DFT results

[DFT-r2SCAN] KTaO₃ (Pnma, orthorhombic), P = 3 GPa: calculated band gap = 2.60 eV; vs measured: KTaO3 (Pm-3m) at ambient pressure: band gap = 3.5 eV (powder, diffuse reflectance)
[mBJ] ordered Ba₀.₅Sr₀.₅ZrAs₂O₈ (C2/m, monoclinic): calculated band gap = 4.91 eV
[HSE12s] IrCu₅ (R32, rhombohedral), -0.75% equibiaxial strain in (101̄0): calculated band gap = 0.00 eV
[DFT-HSE06] Ti₂Mn₃Au (P6₃/mmc, hexagonal): calculated band gap = 0.00 eV